Computed values

At the DFT-HSE06 level, cubic perovskite rubidium nickel fluoride (temperature: 300, grain: 20) shows a fractional four-phonon scattering rate Γ4/Γ_tot of heat-carrying phonons at 300 K from the HSE06 Boltzmann transport equation (BTE) of 10.4 % and a Λ50 at 300 K (phonon BTE, HSE06) of 11.5 nm.

According to the Bethe-Salpeter equation for an X-ray absorption spectrum (on r²SCAN's bands), LiGaW2O8 (space group P2/c, No. 13) (element: O, site: O3) has a BSE-calculated cross-section σ at the first peak of the oxygen K-edge NEXAFS spectrum of 1.24 Mb.

According to r²SCAN+U, juangodoyite Na2Cu(CO3)2 (remark: without scattering by spins) has a r2SCAN+U phonon thermal conductivity in the a direction at 300 K from Boltzmann transport theory of 1.21 W/mK, a b-axis κL at 300 K from the phonon BTE with r2SCAN+U of 1.82 W/mK, a κL along c at 300 K (r2SCAN+U, phonon BTE) of 1.55 W/mK, a largest principal value of the r2SCAN+U BTE lattice thermal conductivity tensor at 300 K of 1.82 W/mK and a κl,avg (300 K, isotopically pure, BTE, r²SCAN+U) of 1.55 W/mK.

At the DFT-HSE06 level, Ba2Sr3CaMg2Si4O16 (space group P3m1, No. 156) shows a computed band gap Eg of 6.6 eV.

According to DFT-r2SCAN, La6MoO12 (space group R-3, No. 148) has a κL along the highest-κ direction at 300 K (r2SCAN, BTE) of 3.69 W/mK.

At the DFT-r2SCAN level, the Sr2Ga3Sn (0001) surface (space group P3m1, No. 156) shows a γ_surf of 0.9 J/m².

According to DFT-r2SCAN, V2Ni (space group P42/mnm, No. 136) (remark: the magnetic order is undecided) has a highest magnetic moment on any atom of 0.30 Bohr magnetons, a Js of 0.11 T and an absolute value of the spin polarization at EF of 2 %.

At the r²SCANh level, MgBe2As2 (space group P-3m1, No. 164) shows a formation enthalpy of -0.5 eV atom⁻¹.

At the DFT-HSE06 level, Rb2MgGeTe4 (space group I-42m, No. 121) shows a lattice contribution to the a-axis thermal conductivity at 300 K (HSE06 + BTE) of 0.45 W/mK, a lattice thermal conductivity κb at 300 K from HSE06 BTE calculations of 0.45 W/mK, a lattice thermal conductivity along the c axis at 300 K (BTE, HSE06) of 1.30 W/mK, a Λ50 at 300 K (phonon BTE, HSE06) of 8.1 nm, an average lattice thermal conductivity without isotope scattering at 300 K from the Boltzmann transport equation using HSE06 of 0.74 W/mK and a fractional four-phonon scattering rate Γ4/Γ_tot of heat-carrying phonons at 300 K from the HSE06 Boltzmann transport equation (BTE) of 15.5 %.

At the HSE06 with independent particles, at long wavelengths level, nitratine (sodium nitrate) (wavelength: 193) shows a n(0) (HSE06, IPA) of 1.53 and a Δn(ω→0) (IPA on HSE06 bands) of 0.279. When it is measured, the refractive index is 1.5 (nitratine, at 589 nm, mean refractive index) and the size of the birefringence is 0.251 (soda-niter, single crystal, at 589 nm).

According to r²SCAN+rVV10, the (110) surface of Zn4B6O13 (space group I-43m) has a γ_surf of 1.5 J/m².

According to HSE06 with spin-orbit coupling where it matters, at 300 K, Cd5Te4S (space group P3m1, No. 156) has a HSE06 density-of-states hole mass mdh of 0.38 m0.

At the DFT-r2SCAN level, Ba2NiRuO6 (space group P63/mmc) shows a magnetic moment per atom of 0.0 μ_B/atom.

At the r²SCANh level, La2CoGaO6 (space group R-3) shows a computed band gap Eg of 3.0 eV.

According to r²SCAN+U, chromium tantalate (space group C2/m, No. 12) has a magnetic moment per atom of 0.0 μ_B/atom.

At the DFT-r2SCAN level, Sn2GeSi (space group I-42d, No. 122) shows a D_calc of 5.02 g/cm3, an energy relative to competing phases of 91 meV/atom and an E_coh per atom of 3.68 eV atom⁻¹.

According to r²SCAN0, Sr3Nd4O9 (space group Cc) has a volume per atom of 15 Å3/atom.

According to Boltzmann equation in the hybrid HSE06+D3, CuMnCl3 (space group R-3) (temperature: 300) has a mean relative phonon linewidth at 300 K (BTE, HSE06) of 7.67 % and a proportion of lattice thermal conductivity due to interband phonon tunnelling at 300 K (Boltzmann transport, HSE06) of 10.49 %.

At the r²SCAN, harmonic level, SnWO4 (space group Pnna) shows a lowest optical phonon frequency ω_opt(Γ) in r2SCAN (< 0 if imaginary) of -10 cm⁻¹, a highest optical phonon frequency at the Gamma point calculated with r2SCAN without LO/TO splitting of 974 cm⁻¹, a r2SCAN frequency of the softest cell-doubling mode (imaginary shown as negative) of 25 cm⁻¹, a frequency of the leading phonon instability in r²SCAN (negative, 0 if no mode is unstable) of -10 cm⁻¹ and a maximum phonon wavenumber at the r2SCAN level of 974 cm⁻¹. As measured, it has a highest zone-centre phonon of 778 cm⁻¹ (powder, micro-Raman spectroscopy).

According to DFT-HSE06, TlFeF6 (space group R-3, No. 148) has a computed band gap Eg of 4.4 eV.

At the r²SCAN+rVV10 level, RbLiSe (space group P4/nmm) shows a magnetic moment per atom of 0.0 μ_B/atom.

At the DFT-HSE06 level, LaPoF (space group P63/mmc, No. 194) shows a computed smallest valence-to-conduction band separation at the same k-point of 1.29 eV.

At the r²SCAN+rVV10 level, ZrCoGe2 (space group P4/nmm, No. 129) shows a current spin polarisation (positive for majority spin) of 0.00 %, a vF (rms) of 4.72 10⁵ m/s, a minimum plasma frequency over all directions of 3.14 eV, a product of bulk resistivity and electron mean free path of 15.8 10⁻¹⁶ Ω m², a best-axis ρλ product of 13.6 10⁻¹⁶ Ω m² and a ρ × λ (worst-case axis) of 23.5 10⁻¹⁶ Ω m².

At the DFT-r2SCAN level, the (01-11) surface of silver subfluoride (Ag2F) (space group P-3m1, No. 164) shows a work function Φ of 4.6 eV.